First-principles data

compound, symmetry, system, method, remark, result, experiment
hexagonal PtPdTe2, "P-6m2, no. 187", superlattice with 4/4 periodicity, rev-vdW-DF2, "doubtful: the k-mesh, or the interpolation on it, may be too coarse", density of states within about 0.4 eV of the Fermi level 0.552 states/eV per atom, -
orthorhombic FeWLa, "Imma, no. 74", -, DFT-PBEsol, -, formation energy 0.34 eV/atom, -
orthorhombic TiBr2I2, "Cmmm, no. 65", -, HSE06+D3, -, volume 33.8 Å³/atom, -
monoclinic Sr6SeTeS4, "C2, no. 5", -, PET-OMat-S (machine-learned potential), -, formation energy -2.04 eV/atom, -
zeta-Nb4C3, -, -, DFT-HSE06, -, volume 12.3 Å³/atom, -
Ti2TaNb, Pmm2, 1 + 1 superlattice, DFT-r2SCAN, -, volume 17.6 Å³/atom, -
tetragonal GeSe2 (germanium diselenide), "I-42d, no. 122", -, DFT-r2SCAN, -, formation energy -0.31 eV/atom, "GeSe2 (P21/c): formation enthalpy -102 kJ/mol, or -0.353 eV per atom (by combustion calorimetry in fluorine)"
monoclinic ZrSeS, "P2/m, no. 10", -, DFT (LDA), doubtful: it includes the strain energy of another functional's geometry, formation energy -1.50 eV/atom, -
hexagonal AlTe (aluminum monotelluride), "P63/mmc, no. 194", -, PET-OMat-S (machine-learned potential), -, volume 25.3 Å³/atom, -
monoclinic Sn2MgCaO6, "C2/m, no. 12", superlattice with 2/2 periodicity, DFT-PBEsol, -, computed band gap 2.17 eV, -
trigonal Ga2Pt4VZr, "P-3m1, no. 164", superlattice with 2/2 periodicity, DFT-r2SCAN, -, density of states within about 0.4 eV of the Fermi level 0.509 states/eV per atom; shear modulus (Hill average) 48.51 GPa; Young's modulus (Hill average) 134.7 GPa; Poisson's ratio (Hill average) 0.389; longitudinal speed of sound in a polycrystal 4.444 km/s; transverse speed of sound in a polycrystal 1.897 km/s, -
CoCuPtAl2, Pmn21, 2 + 2 superlattice, DFT-PBEsol, -, density of states within about 0.4 eV of the Fermi level 0.567 states/eV per atom, -
wurtzite indium arsenide, "P63mc, no. 186", -, DFT-PBEsol, -, elastic constant C44 21.10 GPa; Poisson's ratio (Hill average) 0.300; Vickers hardness (empirical estimate) 3.861 GPa; longitudinal speed of sound in a polycrystal 4.006 km/s; transverse speed of sound in a polycrystal 2.141 km/s; elastic Debye temperature 233.8 K, "InAs (F-43m): Poisson's ratio 0.3, longitudinal speed of sound 4.35 km/s, transverse speed of sound 2.35 km/s; InAs (sphalerite, F-43m): Vickers hardness 3.3 GPa, Debye temperature 249 K (0 K)"
SrCaRh2O2, P-4m2, 1 + 1 superlattice, LAK, -, density of states within about 0.4 eV of the Fermi level 0.707 states/eV per atom, -
PdCd2Cu2Au2, Pmm2, 1 + 1 superlattice, rSCAN, -, density of states within about 0.4 eV of the Fermi level 0.299 states/eV per atom, -
orthorhombic MnWO4, "Cmcm, no. 63", -, DFT-PBEsol, not the ground state, volume 13.9 Å³/atom, MnWO4 (P2/c): volume 11.50 Å³/atom (diffraction)
cubic Co2LiSi, "Fm-3m, no. 225", -, DFT-PBEsol, -, formation energy -0.46 eV/atom, -
rhombohedral PbCsAs, "R3m, no. 160", -, DFT-HSE06, -, volume 38.2 Å³/atom, -
Ca2Ga4SnGe, Cmmm, -, vdW-DF2, -, density of states within about 0.4 eV of the Fermi level 0.559 states/eV per atom, -
Ti3Hf, P63/mmc, -, DFT-PBEsol, -, volume 17.9 Å³/atom, -
trigonal Y2H2ClI3, "P3m1, no. 156", -, DFT (LDA), -, volume 23.1 Å³/atom, -
rhombohedral Zn3GaTi2, "R-3m, no. 166", -, DFT-r2SCAN, -, lattice constant a 4.969 Å; lattice constant c 12.54 Å; density 6.720 g/cm³; mean distance to the nearest neighbour 2.635 Å; mean distance from Ga to its 6 nearest neighbours 2.534 Å, -
hcp Ru, P63/mmc, -, DFT-HSE06, -, volume 13.2 Å³/atom, volume 13.55 Å³/atom (diffraction)
CoGaGe, Pnma, -, DFT-r2SCAN, -, lattice constant a 7.769 Å; lattice constant b 3.977 Å; lattice constant c 5.575 Å; density 7.761 g/cm³; mean distance to the nearest neighbour 2.383 Å; mean distance from Ga to its 10 nearest neighbours 2.655 Å, -